Calculated properties

crystal & symmetry & system & functional & result & lab value \\
\hline
wurtzite InN & P63mc & - & DFT-PBEsol & mass density 6.901 g/cc; mean nearest-neighbour distance 2.157 Å; unit-cell parameter a 3.539 Å; c lattice constant 5.716 Å; average distance from the N site to its 4 nearest neighbors 2.159 Å & density 6.88 g/cm³, a = 3.538, c = 5.703 Å (wurtzite) \\
Zr4CN3 & Pm-3m & biaxially strained by -2.4% in the (001) plane & DFT-PBEsol & mass density 7.525 g/cc; mean nearest-neighbour distance 2.236 Å; d_min(C–first shell) 2.236 Å; maximum distance from C to its first-shell neighbors 2.312 Å; strain component in the direction normal to (001) 0.928 % & - \\
ZrWSe2Te2 & P2/m & - & PBE+D3(BJ) & mass density 8.134 g/cc; mean nearest-neighbour distance 2.660 Å; unit-cell parameter a 6.141 Å; b 3.589 Å; c lattice constant 6.383 Å; lattice angle β of the conventional cell 93.03 deg & - \\
In2PAs & F-43m & biaxially strained by -0.8% in the (001) plane & DFT-PBEsol & mass density 5.270 g/cc; mean nearest-neighbour distance 2.564 Å; d_min(As–first shell) 2.590 Å; maximum distance from As to its first-shell neighbors 2.611 Å; strain component in the direction normal to (001) 0.889 % & - \\